[PBEsol] FeSO4F (space group C2/c), N substituting for O (site 1 of 2), 1 in 16 (remark: not the ground state): net spin magnetic moment per cell = 19 μ_B, maximum atom-resolved spin moment = 3.964 μ_B
[r2SCAN] Mg2Y6C (space group C2/m) (remark: doubtful: it includes the strain energy of another functional's geometry): formation enthalpy = -0.22 eV/atom
[HSE06] cobalt(II) hexafluoroantimonate (space group #2), 2D slab, 1 layer: electron affinity χ = 5.35 eV
[PBEsol] lithium orthotantalate (space group #217), neutral missing oxygen atom (v_O) (next to 5 Li and 1 Ta), 32-atom cell: calculated max. energy gap near E_F = 3.147 eV, calculated gap between the highest occupied and lowest unoccupied levels = 0.858 eV [experimental value: undoped Li3TaO4 (alloy, Fm-3m): band gap = 4.65 eV]
[HSE06] rhombohedral barium bismuthate (space group #148), molybdenum-on-bismuth substitution (Mo_Bi) (site 2 of 2), 1 in 6: calculated max. energy gap near E_F = 0.807 eV, calculated gap between the highest occupied and lowest unoccupied levels = 0.000 eV
[r2SCAN] AlB2-type YB2 (space group P6/mmm), Ga substituting for B, 1 in 16: substitution energy = 1.04 eV
[PBEsol] CaMgCu (space group #57), neutral interstitial argon atom (Ar_i), 24-atom cell, from the pure elements: formation energy = 3.07 eV
[HSE06] Cs3Rb2I5 (space group C2/m), (100) surface, 15.3 Å film: average nearest-neighbour interatomic distance = 3.654 Å, distance between the top and bottom atomic planes of the slab = 13.82 Å, shortest interatomic distance d_min = 3.493 Å